{"compound": "rock-salt indium(II) selenide", "system": "(001) face, d_slab = 17.4 Å", "experiment": "bulk InSe (γ, R3m): band gap = 1.26 eV (single crystal, 300 K, direct)", "method": "HSE", "theoretical band gap [eV]": 0.00}
{"compound": "tetragonal HfCuGe2", "space_group": "P4/nmm", "system": "(101) face, d_slab = 3.5 Å", "experiment": "bulk HfCuGe2 (P4/nmm): band gap = 0 eV (a metal, no gap)", "method": "r²SCAN", "theoretical band gap [eV]": 0.00}